With WC, we obtain for TaTi3Si2Ge2 (space group Pmmm) an energy of formation of -0.46 eV/atom.
Calculations on delta-tungsten carbide with SevenNet-0 (machine-learned potential) yield a volume of 10.6 Å³/atom. When it is measured, the volume is 10.38 Å³/atom (300 K, diffraction).
Calculations on LiPb2O6I (space group Fm-3m) with DFT-r2SCAN yield a mean electron mass of 0.85 m_e.
With optB88-vdW, we obtain for SrSnBr4 (space group P4/nmm) (at 1 GPa) a calculated band gap of 2.15 eV.
With DFT-PBEsol, we obtain for L10 CoPt (space group P4/mmm) an elastic constant C12 of 112.2 GPa, an elastic constant C13 of 182.7 GPa, an elastic constant C33 of 350.2 GPa, an elastic constant C44 of 151.0 GPa, a largest spin moment on one atom of 1.873 μB and a Poisson's ratio (Hill average) of 0.285. When CoPt (P4/mmm) is measured, the ordered moment is 1.7 μB (for Co, on a powder).
With DFT-PBEsol, we obtain for InGaAl2O6 (space group R3) (remark: doubtful: it includes the strain energy of another functional's geometry) an energy of formation of -2.40 eV/atom.
Calculations on Pb2STe (space group C2/m) (+1.5% uniaxial strain along [001]) with PET-OMat-S (machine-learned potential) yield a volume of 31.3 Å³/atom.
Calculations on Ge3Si3N8 (space group C2) (-3% uniaxial strain along [001], other dimensions held) with DFT-PBEsol yield a mean distance to the nearest neighbour of 1.747 Å, a shortest distance from Ge to its first shell of neighbours of 1.816 Å and a longest distance from Ge to its first shell of neighbours of 1.846 Å.
Calculations on wurtzite aluminum nitride (space group P6_3mc) with DFT-PBEsol (remark: without LO-TO splitting) yield a top optical phonon of 715 cm-1. Experimentally, AlN (F-43m) has a highest zone-centre phonon of 646 cm⁻¹ (film, infrared spectroscopic ellipsometry).
Calculations on B3 aluminium phosphide with GW (G0W0 from PBE) yield a calculated band gap of 2.36 eV. In the lab, it shows a band gap of 2.43 eV.
Calculations on Al8C3Si3 (space group Cm) (-2% biaxial strain in the (001) plane) with RPBE yield a density of states within about 0.4 eV of the Fermi level of 0.192 states/eV per atom.
With DFT-PBEsol, we obtain for Cs2MgH2F2 (space group I4/mmm) (+3% uniaxial strain along [001], other dimensions held) a mean distance to the nearest neighbour of 2.296 Å, a shortest distance from Mg to its first shell of neighbours of 1.965 Å and a longest distance from Mg to its first shell of neighbours of 2.104 Å.
With DFT-PBE, we obtain for 4H-SiC (space group P63mc) (+4.5% biaxial strain in the (0001) plane) a lowest optical phonon at the zone centre (negative if imaginary) of 189.3 cm⁻¹ and a mean electronic relative permittivity of 7.408. As measured, unstrained SiC (4-layer polytype, P63mc) has an electronic permittivity of 6.56 (in the basal plane, long-wavelength limit of Cauchy fit to measured indices).
Calculations on WC-type hafnium mononitride with MACE-MPA-0 (machine-learned potential) yield a volume of 11.9 Å³/atom. Experimentally, HfN (Fm-3m) has a volume of 11.53 Å³/atom (diffraction).
With RPBE, we obtain for Rb4CuPBr3 (space group P-6m2) (remark: without LO-TO splitting) a top optical phonon of 474 cm-1.
Calculations on tetragonal strontium zirconium oxide (space group I4/mcm) with WC (remark: doubtful: it includes the strain energy of another functional's geometry) yield an energy of formation of -3.52 eV/atom. When SrZrO3 (Pnma) is measured, the formation enthalpy is -422.6 kcal/mol, or -3.665 eV/atom (298 K).